DFT results

| Crystal | Space group | Case | Theory | Remark | Result | experimental value |
|---|---|---|---|---|---|---|
| La2MoO6 | No. 14 | substitutional chromium impurity at the molybdenum site (Cr_{Mo}), 1 out of 4 | WC | doubtful | computed widest gap near the Fermi level 1.126 eV | undoped La2MoO6 (I-42m): band gap 3.65 eV (powder, absorption edge from reflection spectrum) |
| MAX-phase Mo2GaC(10-10) | - | slab thickness = 10.5 Å | HISS | - | computed band gap 0.00 eV | bulk Mo2GaC (P63/mmc): band gap 0 eV (a metal, no gap) |
| Pb4SnSe2Te3 | No. 44 | - | PET-OMAD-S (machine-learned potential) | - | volume 31.1 Å³/atom | - |
| Mg2Ir5GaB2 | No. 127 | substitutional gold impurity at the iridium site (Au_{Ir}) (4-fold site), 1 out of 20 | PBEsol | doubtful | substitution energy 1.37 eV | - |
| AuAgTe4 | P2/c | Se substituting for Te (4-fold site), 12.5% Se | PBEsol | - | computed gap between filled and empty levels 0.000 eV | - |
| Bi2SSeI2 | - | substitutional chlorine impurity at the iodine site (Cl_{I}) (site 2 of 2) in a sheet, 1 out of 12 | r2SCAN | - | substitution energy -0.56 eV | - |
| Ca3WN3(0001) | No. 176 | slab thickness = 12.5 Å | PBEsol | doubtful: the reference from which the result counts may be unsound | surface energy 0.67 J/m2 | - |
| RuRhPt2Al4 | No. 99 | neutral aluminum monovacancy (V_{Al}) (next to 6 Al, 4 Pt and 4 Ru), cell size N_atoms = 32 | TM | - | density of states within about 0.4 eV of the Fermi level 0.355 states/eV per atom | - |
| Ca2Ir4InGe3 | No. 115 | - | HSEsol | - | density of states within about 0.4 eV of the Fermi level 0.325 states/eV per atom; shear modulus (Hill average) 44.19 GPa; Young's modulus (Hill average) 120.9 GPa; elastic constant C11 200.0 GPa; elastic constant C12 114.9 GPa; elastic constant C13 132.3 GPa | - |
| AgSb3Te4 | No. 139 | - | r2SCAN | - | formation energy -0.02 eV/atom | - |
| MgTiF6 | No. 148 | - | r2SCAN | doubtful: the cell may not be fully relaxed | lattice constant a 5.424 Å; lattice constant c 13.31 Å | - |
| Cd3ZnSTe3(11-20) | No. 160 | slab thickness = 6.6 Å | optPBE-vdW | - | ionization energy 5.55 eV | - |